With r2SCAN+rVV10, we obtain for Co(C$_2$H$_8$N$_2$)(C$_2$O$_4$) in P$\bar{1}$, triclinic a Néel transition temperature of 11 K, a mean-field estimate of the ordering temperature of 46 K and a Curie–Weiss θ of -47 K.

With r²SCAN, we obtain for YSc3Ga2 in Pmc21 a site-resolved magnetic moment (Y) of 0.21 Bohr magnetons.

With r2SCAN+rVV10, we obtain for Fr3Ag2Br7 in I4/mmm an intensity reflection coefficient at 450 nm of 3 %, an intensity reflection coefficient at 550 nm of 2 %, an intensity reflection coefficient at 633 nm of 14 % and an intensity reflection coefficient at 650 nm of 15 %.

Calculations on ZnCdSeS in P3m1, trigonal with r²SCAN yield an elastic constant C$_{11}$ of 90.7 GPa, an elastic constant C$_{12}$ of 48.5 GPa, an elastic constant C$_{13}$ of 41.6 GPa, an elastic constant C$_{33}$ of 114 GPa, an elastic constant C$_{44}$ of 17.7 GPa and an elastic constant C$_{14}$ of -1.2 GPa.

With r²SCAN, we obtain for NiLaPN in P4/nmm, tetragonal an interband imaginary permittivity ε″ at 3 eV of 9.2 and an interband imaginary permittivity ε″ at 5 eV of 6.6.

With r2SCAN+rVV10, we obtain for C16H36I8N4O4Pb3 in P-1 a mean atomic volume of 13.9 A^3/atom.

Calculations on AgMgBa$_3$ in Cmcm, orthorhombic with r²SCAN yield a mean atomic volume of 43.5 A^3/atom.

Calculations on Cr$_4$Zr$_2$Ge$_3$C$_3$ in C2/c, monoclinic with r²SCAN yield an EFG V$_{zz}$ (Zr) of -5.55 ×10²¹ V/m², a (V$_{xx}$ − V$_{yy}$)/V$_{zz}$ at the Zr site of 0.23, an absolute value of eQV_zz/h at the zirconium nucleus of 23.6 MHz and a max. NQR freq. (Zr) of 7.01 MHz.

With r2SCAN+rVV10, we obtain for C$_{18}$H$_{24}$Au$_2$Cl$_2$N$_8$P$_2$ in P$\bar{1}$, triclinic an elastic constant C$_{45}$ of 0.7 GPa, an elastic constant C$_{46}$ of 0.2 GPa and an elastic constant C$_{56}$ of 1.8 GPa.

Calculations on InPd$_4$Ba$_2$Ge$_3$ in P$\bar{4}$m2, tetragonal with r²SCAN yield an ε′(633 nm) of -9.9 and a dielectric loss factor ε″ at 633 nm wavelength of 14.

Calculations on CaY2Cu in P4/mmm with r²SCAN yield a Ca 3d projected DOS at the Fermi level (states/eV per Ca atom) of 0.67, an Y 4d projected DOS at the Fermi level (states/eV per Y atom) of 0.97 and a Cu 3d projected DOS at the Fermi level (states/eV per Cu atom) of 0.13.

Calculations on ZrAu$_2$Ge in P4/mmm, tetragonal with r²SCAN yield an absolute value of eQV_zz/h at the germanium nucleus of 113 MHz and a max. NQR freq. (Ge) of 18.9 MHz.

With r²SCAN, we obtain for CuMg$_{11}$La in C2/m, monoclinic a calculated energy gap of 0.00 eV.

With r²SCAN, we obtain for the Mössbauer signal from 119Sn nuclei in SnCoNiF$_6$ in P312, trigonal a Sn isomer shift δ (vs. CaSnO$_3$ or SnO$_2$) of 4.58 mm/s, a quadrupolar splitting for Sn of 0.19 mm/s, an EFG V$_{zz}$ (Sn) of -2.33 ×10²¹ V/m² and a (V$_{xx}$ − V$_{yy}$)/V$_{zz}$ at the Sn site of 0.00.

With r²SCAN, we obtain for Ni$_6$GeSi in P4/mmm, tetragonal a plasma frequency of 1.92 eV, an rms Fermi velocity ⟨v_F²⟩^(1/2) of 1.62 ×10⁵ m/s, a ρ$_{0λ}$ product of 24.8 ×10⁻¹⁶ Ω m², a min. plasma freq. of 1.92 eV, an ω$_p$,max of 1.93 eV and a product of bulk resistivity and mean free path (ρ$_{0λ}$) along the optimal axis of 24.7 ×10⁻¹⁶ Ω m².

With r²SCAN, we obtain for V$_2$CaTeO$_8$ in C2/m, monoclinic a bulk modulus B of 60 GPa.

With r²SCAN, we obtain for ZnCaSr in I4mm, tetragonal a mean Bader atomic volume of strontium of 27.1 Å^3, a mean Bader atomic volume of calcium of 24.5 Å^3 and a mean Bader atomic volume of zinc of 49.4 Å^3.

Calculations on CdCa$_2$TeO$_6$ in P2$_1$/c, monoclinic with r2SCAN+SOC yield a r2SCAN-calculated gap including spin-orbit effects of 2.79 eV. As measured, it has a band gap of 3.9 eV (powder, diffuse reflectance).

Calculations on PtRh$_4$Ti$_5$ in P4/mmm, tetragonal with r²SCAN yield a DOS at E$_F$ with SOC of 0.81 per eV per atom and a cohesive energy E$_c$ including the spin-orbit interaction of 5.76 eV atom⁻¹.

With r2SCAN+rVV10, we obtain for monoclinic EuI$_2$ an occupation n_5d per Eu atom of 1.3, an occupation n_4f per Eu atom of 7.0, a band center ε_4f − E$_{VBM}$ of occupied Eu states of -0.09 eV, an occupation n_5p per I atom of 5.3 and a band center ε_5p − E$_{VBM}$ of occupied I states of -3.68 eV.

With r²SCAN, we obtain for hexagonal NdO$_3$H$_3$ a rigidity modulus of 26.6 GPa, a Young's modulus of 71.0 GPa, a Poisson's coefficient ν of 0.34, a density ρ of 4.84 g/cc, a bulk modulus of elasticity of 70.6 GPa and an elastic anisotropy index Aᵁ of 0.73. In experiments on NdO3H3 (P63/m), the density is 4.95 g/cm³.

Calculations on SnAc$_2$Br$_8$ in C2/m, monoclinic with r2SCAN+rVV10 yield an effective mass of electrons of 1.20 mₑ.

Calculations on Ca$_7$SBr$_{12}$ in R$\bar{3}$, rhombohedral with r2SCAN+rVV10 shifted to the HSE06 gap yield an ordinary-ray index of refraction at a wavelength of 589 nm of 1.81 and a real part of the refractive index for E ∥ c at 589 nm of 1.82.

Calculations on MoWTa$_2$ in P4/mmm, tetragonal with r²SCAN yield an elastic constant C$_{11}$ of 386 GPa, an elastic constant C$_{12}$ of 182 GPa, an elastic constant C$_{13}$ of 180 GPa, an elastic constant C$_{33}$ of 384 GPa, an elastic constant C$_{44}$ of 62.3 GPa and an elastic constant C$_{66}$ of 64.5 GPa.